First-principles data

Crystal; Space group; System; measured; Functional; Bulk elastic modulus [GPa]
ordered Na0.75Li0.25Br; P-43m; -; -; vdW-DF; 15
PbB2SnO6; R-3; -; -; SevenNet-0 (machine-learned potential); 100
Mg4SnSiO8; F-43m; -; -; MACE-MPA-0+D3(BJ) (machine-learned potential); 166
neodymium(III) selenide (Nd2Se3); P-3m1; -; -; SevenNet-0 (machine-learned potential); 49
zinc iodide (ZnI2); P4_2/nmc; -; -; LDA; 18
L12 TiZn3; Pm-3m; -; -; RPBE; 91
CsLuScCAs; P42mc; -; -; PET-OMat-S (machine-learned potential); 27
CoHgAsBr; P3m1; -; -; SevenNet-l3i5 (machine-learned potential); 27
L12 PtFe3; -; -; -; PBE; 174
fcc indium; -; -; In (I4/mmm): bulk modulus 39.1 GPa (piston-cylinder compression); MACE-MPA-0 (machine-learned potential); 29
ordered Ta0.75Nb0.25Ir; I4/mmm; -; -; SevenNet-l3i5 (machine-learned potential); 274
ScCdInO4; R3m; -; -; MACE-MPA-0+D3(BJ) (machine-learned potential); 134
TiNbMo2; C2/m; -; -; PET-OMat-S (machine-learned potential); 188
Ir5B4; P63/mmc; -; Ir5B4 (I41/a): bulk modulus 310 GPa (powder, synchrotron XRD in diamond anvil cell); PET-OMat-S (machine-learned potential); 294
In2GaAs3; P3m1; lattice fixed to that of In2GaSb3; -; r2SCAN; 16
ZnSiCS; P3m1; -; -; PBEsol; 137